{"compound": "In6WO12", "space_group": "R-3", "method": "HSE06 hybrid DFT", "formation energy [eV per atom]": -1.72}
{"compound": "HoPt", "space_group": "Pnma", "method": "r2SCAN meta-GGA", "shear modulus [GPa]": 38, "Young's modulus [GPa]": 102}
{"compound": "orthorhombic NaY₂Te₃", "space_group": "Immm", "method": "r2SCAN meta-GGA", "magnetic moment [μB per atom]": 0.00}
{"compound": "orthorhombic Sb(TeO₃)Cl", "space_group": "Pnma", "method": "G0W0 from r2SCAN (with r2SCAN's spin-orbit coupling added)", "computed least direct gap by G0W0 with spin-orbit coupling [eV]": 5.21, "computed excess of the least direct gap over the band gap by G0W0 with spin-orbit coupling [eV]": 0.08}
{"compound": "orthorhombic Bi₂Te₂S", "space_group": "Pnma", "method": "r2SCAN+rVV10", "computed band gap [eV]": 0.76, "experiment": "Bi2Te2S (R-3m): band gap 0.22 eV (polycrystal, from the Seebeck coefficient against temperature)"}
{"compound": "monoclinic Lu2O3", "space_group": "C2/m", "method": "HSE06 hybrid DFT", "magnetic moment [μB per atom]": 0.00}
{"compound": "trigonal LaRhTeO₆", "space_group": "P-31c", "method": "r2SCAN+rVV10", "lattice thermal conductivity in its best direction at 300 K by the Boltzmann equation in r2SCAN [W/(m K)]": 8.32}
{"compound": "monoclinic Ca₅VO₆", "space_group": "C2/m", "method": "r2SCAN meta-GGA", "magnetic moment [μB per atom]": 0.00}
{"compound": "tetragonal AgCd₂AlS₄(110) surface", "space_group": "I-42m", "method": "r2SCAN meta-GGA", "surface energy [J/m²]": 0.52}
{"compound": "monoclinic Zr₂Mo₂C₃", "space_group": "C2/m", "method": "r2SCAN meta-GGA", "ratio of the second-greatest to the greatest of the three principal plasma energies": 0.90, "share of sunlight that a flat surface absorbs [%]": 47, "transmittance of daylight through a film 200 nm thick [%]": 0.00, "plasmonic quality −ε1/ε2 at 555 nm": 0.00, "reflectance at 555 nm [%]": 52, "contrast of the reflectance between polarisations at 555 nm [points]": 10}
{"compound": "Hg2SiSe4", "space_group": "I-42m", "method": "HSE06 hybrid DFT", "computed band gap [eV]": 1.56}
{"compound": "rhombohedral Mo₂O₃", "space_group": "R-3c", "system": "temperature: 300", "method": "HSE06 hybrid DFT", "remark": "without scattering by spins, k-mesh untested", "lattice thermal conductivity in its best direction at 300 K by the Boltzmann equation in HSE06 [W/(m K)]": 16.09, "mean lattice thermal conductivity with one isotope of each element at 300 K by the Boltzmann equation in HSE06 [W/(m K)]": 8.60, "lattice thermal conductivity along a at 300 K by the Boltzmann equation in HSE06 [W/(m K)]": 4.58, "lattice thermal conductivity along b at 300 K by the Boltzmann equation in HSE06 [W/(m K)]": 4.58, "lattice thermal conductivity along c at 300 K by the Boltzmann equation in HSE06 [W/(m K)]": 16.09}